Measurements on GaAl2N3 (alloy, P63mc) find a band gap of 4.87 eV (film, optical transmittance and reflectance). When trigonal gallium aluminum nitride (GaAl2N3) in No. 164 (+1.2% shear strain between [0001] and [1-100]) is calculated with HSE06, the calculated band gap E_g is 4.2 eV.
When tetragonal Li2AgAsS4 in No. 121 (+3% biaxial strain in the (100) plane) is calculated with HSE03+SOC, the calculated band gap E_g is 2.3 eV.
We ran mTASK on orthorhombic GeClBr in No. 62 and found that its calculated band gap E_g is 4.1 eV.
When tetragonal titanium zirconium germanide (TiZrGe) in No. 129 is calculated with MS0, the calculated band gap E_g is 0.0 eV.
We ran LDA on monoclinic cesium strontium zinc sulfide (Cs2SrZn2S4) in No. 12 and found that its calculated band gap E_g is 2.1 eV.
When MgTiAuCu in F-43m (on the lattice of MgTiAuAg) is calculated with HSE06, the calculated band gap E_g is 0.0 eV.
We ran HSE06 on orthorhombic tungsten titanium carbide (W3TiC4) in No. 25 and found that its calculated band gap E_g is 0.0 eV.
We ran HSE06 on Ba2TiSnSe6 in Fm-3m and found that its calculated band gap E_g is 0.0 eV.
We ran HSE06 on InAl3BN5 in R3m and found that its calculated band gap E_g is 2.4 eV.
We ran v2-sregTM on trigonal scandium copper aluminum oxide (ScCu2AlO4) in No. 164 and found that its calculated band gap E_g is 2.0 eV.
We ran HISS on monoclinic Ta2Al3 intermetallic in No. 12 and found that its calculated band gap E_g is 0.0 eV.
When SrCaO4 in P2/c is calculated with r2SCAN, the calculated band gap E_g is 3.6 eV.
We ran r2SCAN0 on rhombohedral magnesium tin selenide (MgSnSe2) in No. 166 and found that its calculated band gap E_g is 1.4 eV.
We ran HSE06 on PdHgF6 in R-3 and found that its calculated band gap E_g is 3.6 eV.
When rhombohedral TlHF2 in No. 166 is calculated with HISS, the calculated band gap E_g is 5.1 eV.
We ran r2SCAN on tetragonal magnesium zinc oxide (Mg3Zn2O5) in No. 139 (at 3 GPa) and found that its calculated band gap E_g is 2.9 eV.